| Crystal | Space group | Case | observed | Method | Remark | Result |
|---|---|---|---|---|---|---|
| magnesium gallium germanide (MgGa2Ge) | P4/mmm, #123 | - | - | PBEsol | without LO-TO splitting | top zone-centre optical mode 221 cm-1 |
| Ta-Ru compound Ta5Ru | Cmmm, #65 | - | - | PET-OMat-S (machine-learned potential) | - | average volume per atom 17.4 Å^3/atom |
| Ta-W compound TaW5 | Cmmm, #65 | -3.6% uniaxial strain along [001] | - | HISS | - | calculated VBM–CBM gap 0.00 eV |
| CaHfNbIr2 | I-4m2 | - | - | PBEsol | - | resistivity ρ at 300 K 26.7 μΩ-cm |
| strontium copper nitride (Sr2CuN2) | I4/mmm, #139 | - | - | PET-MAD-S 1.6 (machine-learned potential) | - | average volume per atom 18.2 Å^3/atom |
| Nb4InC2Se | P-6m2, #187 | - | - | PBEsol | without LO-TO splitting | top zone-centre optical mode 649 cm-1 |
| Ba3MgCd2O6 | C2 | - | - | r2SCAN | - | highest phonon frequency at q = 0 for the cell used in the calculation 598.1 cm-1; ΔE_mix vs. P3121 BaMgO2 and P3121 BaCdO2 0.963 meV/atom |
| SrB2PtO6 | R-3, #148 | +3% biaxial strain in the (11-20) plane | - | PET-MAD-S 1.6 (machine-learned potential) | - | average volume per atom 12.0 Å^3/atom |
| NiSbO2 | C2221 | +3% uniaxial strain along [100], other dimensions held | - | r2SCAN | - | nearest-neighbor distance averaged over all atoms 2.019 Å; min. O–1NN distance 2.017 Å; maximum distance from O to its first-shell neighbors 2.309 Å |
| RbK2H2F | I4/mmm | - | - | LAK | - | average volume per atom 21.9 Å^3/atom |
| strontium zinc oxide (Sr2ZnO3) | Pnma, #62 | -1% biaxial strain in the (100) plane | - | r2SCAN | - | min. optical phonon freq. at Γ (imag. as negative) 55.46 cm-1; direction-averaged optical dielectric constant 3.780; isotropically averaged refractive index n(λ → ∞) 1.944 |
| CsOsF6 | R-3m | - | - | r2SCAN | - | E_f -2.43 eV atom⁻¹ |
| ordered ZnSe0.8Te0.2 | R3m, #160 | - | - | LDA | - | E_f -0.61 eV atom⁻¹ |
| K3SbS3 | R3m, #160 | - | - | PBEsol | - | average volume per atom 29.5 Å^3/atom |
| PdIn2SnBi | P3m1 | - | - | r2SCAN | - | E_f -0.14 eV atom⁻¹ |
| SrPdCuGe2 | I-4m2 | at 4 GPa | - | PET-OMAD-S (machine-learned potential) | - | average volume per atom 17.9 Å^3/atom |
| SiF4 | I-43m, #217 | at 2 GPa | - | rVV10 | - | min. optical phonon freq. at Γ (imag. as negative) 154.8 cm-1 |
| Cd5ZnTe4Se2 | Cm, #8 | - | - | PET-OMat-S (machine-learned potential) | - | isotropic shear modulus μ (Hill approximation) 14.64 GPa; Hill-averaged Young's modulus 38.93 GPa; highest phonon frequency at q = 0 for the cell used in the calculation 179.0 cm-1; Voigt-Reuss-Hill Poisson ratio ν_VRH 0.329; v_L (polycrystal) 3.251 km/s; S-wave velocity of the polycrystalline material 1.640 km/s |
| zirconium titanium carbide (Zr2TiC) | P-6m2, #187 | - | - | PBEsol | - | bulk modulus B_0 124 GPa |
| Sc4GaPS2 | P2/m, #10 | - | - | HISS+SOC | - | electronic density of states near the Fermi level (within about 0.2 eV) 0.166 states/eV per atom |
| yttrium scandium indium nitride (YScIn2N4) | P2/m, #10 | - | - | r2SCAN | doubtful | hole effective mass (harmonic mean over directions) 0.440 m₀ |
| Rb2Sc2F4BrCl3 | I4mm, #107 | - | - | r2SCAN | - | average volume per atom 23.8 Å^3/atom |
| bismuth selenide (Bi2Se3) | P21/m, #11 | -3% biaxial strain in the (100) plane | unstrained Bi2Se3 (R-3m): volume 28.38 Å³/atom (diffraction) | PBEsol | - | average volume per atom 29.5 Å^3/atom |
| NaBiTe2 | R-3m | - | - | BEEF-vdW | - | average volume per atom 34.0 Å^3/atom |